DFT results

With MS2, we obtain for ZnGa3N4 (space group P-43m) (remark: doubtful: it includes the strain energy of another functional's geometry) a ΔE$_{f}$ of -0.11 eV/atom.
With r2SCAN, we obtain for MgCd$_{2}$O$_{3}$ (space group P$\bar{3}$m1, No. 164) (biaxial ε$_{∥}$ = +1.5%, (0001) plane) (remark: without LO-TO splitting) an ω$_{max}$(Γ) of 508 cm-1.
Experimentally, HfGeS (P4/nmm) has a volume of 17.25 Å³/atom (diffraction). Calculations on HfGeS (space group P4/nmm, No. 129) with HISS yield an atomic volume of 17.1 Å^3/atom.
With PBEsol, we obtain for Ga₂ZnSTeSe₂ (space group #1) a m$_{e}$* of 0.14 m_e.
With HSE12, we obtain for MgIr$_{3}$ (space group Imm2, No. 44) an electronic DOS in a window of about ±0.4 eV centered on the Fermi energy of 0.350 states/eV per atom.
When AlP (zincblende, F-43m) is measured, the band gap is 2.4 eV (indirect). With LDA, we obtain for AlP (space group P4$_{2}$/mnm, No. 136) a calculated electronic band gap of 1.62 eV.
With HISS, we obtain for YSi2 (space group P6/mmm) (+3.6% uniaxial strain along [1-100], other dimensions held) (remark: doubtful) an energy relative to the unstrained structure of 5.615 meV atom⁻¹.
With TM, we obtain for LiIn$_{2}$SbTe$_{2}$ (space group I$\bar{4}$m2, No. 119) (biaxial ε$_{∥}$ = -0.75%, (110) plane) an atomic volume of 32.7 Å^3/atom.
Calculations on TiNbN (space group P4/nmm, No. 129) with PET-OMat-S (machine-learned potential) yield an elastic stiffness c44 of 90.74 GPa, a Poisson's ratio ν$_{H}$ in the Hill approximation of 0.298, a v$_{L}$ (polycrystal) of 7.246 km/s, a polycrystalline transverse sound velocity of 3.889 km/s and a θ$_{D}$ from the mean sound velocity of 550.6 K.
Calculations on InGa$_{3}$N$_{3}$As (space group Cm, No. 8) with r²SCAN+D3(BJ) yield an atomic volume of 14.5 Å^3/atom.
Calculations on PbMg$_{4}$Se$_{5}$ (space group Imm2, No. 44) with revM06 yield a calculated E$_{g}$ (direct) of 3.700 eV.
Calculations on TiSiC$_{2}$ (space group R3m, No. 160) with PBEsol yield a min. optical phonon freq. at Γ (imag. as negative) of 64.14 cm-1.
Calculations on TaAuZn$_{4}$ (space group P6/mmm, No. 191) with r2SCAN (remark: doubtful) yield a basal-plane Drude plasma energy ħω_p of 4.470 eV.
Calculations on Au$_{3}$CoNi$_{2}$O$_{6}$ (space group C2/m, No. 12) with PBEsol (remark: not the ground state) yield an electronic DOS in a window of about ±0.4 eV centered on the Fermi energy of 0.466 states/eV per atom, a DOS spin polarization near E$_{F}$ of 49.37 %, a highest zone-center phonon frequency of the computed cell of 596.2 cm-1 and a maximum local spin moment of 0.776 Bohr magnetons.
Calculations on Na$_{2}$CdPbS$_{2}$Se$_{2}$ (space group Fmm2, No. 42) with HSE06 (remark: doubtful) yield a hole effective mass m$_{h}$* harmonically averaged over directions of 1.156 m_e.
With rVV10, we obtain for Se$_{4}$O$_{9}$ (space group R$\bar{3}$, No. 148) (biaxial ε$_{∥}$ = -2%, (0001) plane) a min. optical phonon freq. at Γ (imag. as negative) of 62.47 cm-1.
With HISS, we obtain for Zr$_{2}$TaSn (space group Cmcm, No. 63) an atomic volume of 20.8 Å^3/atom.
Calculations on CaZnOSe (space group P6$_{3}$mc, No. 186) (fixed CaZnOS cell) with HSE06 (remark: without LO-TO splitting) yield an ω$_{max}$(Γ) of 645 cm-1.
Calculations on ScPdZnSn (space group F$\bar{4}$3m, No. 216) with r²SCAN+SOC yield an atomic volume of 17.7 Å^3/atom.
Calculations on Pt$_{2}$B (space group Pnnm, No. 58) with MACE-MPA-0 (machine-learned potential) yield an atomic volume of 13.4 Å^3/atom.
Calculations on RbTcF$_{6}$ (space group Fm$\bar{3}$m, No. 225) ((110) biaxial strain, ε$_{∥}$ = +3%, ε$_{⊥}$ = 0) with r2SCAN (remark: doubtful: the average over energy may be far from the value at the Fermi level itself, and can even change the other way) yield an electronic DOS in a window of about ±0.2 eV centered on the Fermi energy of 2.086 states/eV per atom.
Calculations on SrAg$_{2}$SiS$_{4}$ (space group I222, No. 23) (fixed BaAg$_{2}$SiS$_{4}$ cell) with r2SCAN yield an average distance from each atom to its closest neighbor of 2.372 Å and an average of the 8 shortest interatomic distances from the Sr site of 3.290 Å.
With r2SCAN, we obtain for MnSeF (space group P3m1) (remark: doubtful: it includes the strain energy of another functional's geometry) a ΔE$_{f}$ of -1.57 eV/atom.
As measured, unstrained Mo2N (phase not stated) has a band gap of 0 eV (a metal, no gap). Calculations on Mo2N (space group P-31m) (on the lattice of V2N) with HSE06 yield a calculated electronic band gap of 0.00 eV.
Calculations on MgHfNi2 (space group Cmmm) with SOGGA yield an atomic volume of 14.9 Å^3/atom.
Calculations on HfMoS$_{3}$Te (space group P3m1, No. 156) (biaxial ε$_{∥}$ = +1.6%, (0001) plane) with rev-vdW-DF2 (remark: without LO-TO splitting) yield an ω$_{max}$(Γ) of 379 cm-1.
With r²SCAN+SOC, we obtain for MoTiSiGe$_{3}$ (space group C2, No. 5) (biaxial ε$_{∥}$ = -0.75%, (010) plane) a calculated electronic band gap of 0.00 eV.
With MGGAC, we obtain for NaCuC2 (space group P4/mmm) a m$_{e}$* of 0.36 m_e.
With r2SCAN, we obtain for Mg2CdZnSe4 (space group P-4m2) (+2% biaxial strain in the (110) plane) (remark: without LO-TO splitting) an ω$_{max}$(Γ) of 332 cm-1.
With PBEsol, we obtain for Cu$_{3}$AsTe$_{2}$Se$_{2}$ (space group C2, No. 5) (uniaxial strain ε = +2% along [001]) a min. optical phonon freq. at Γ (imag. as negative) of 55.83 cm-1.
Calculations on TaCu$_{3}$ (space group Fm$\bar{3}$m, No. 225) with RPA@r²SCAN yield a ΔE$_{f}$ of 0.14 eV/atom.
Calculations on CrB-type YGe (space group Cmcm, No. 63) (uniaxial strain ε = -2.4% along [100]) with r2SCAN (remark: without LO-TO splitting) yield an ω$_{max}$(Γ) of 212 cm-1.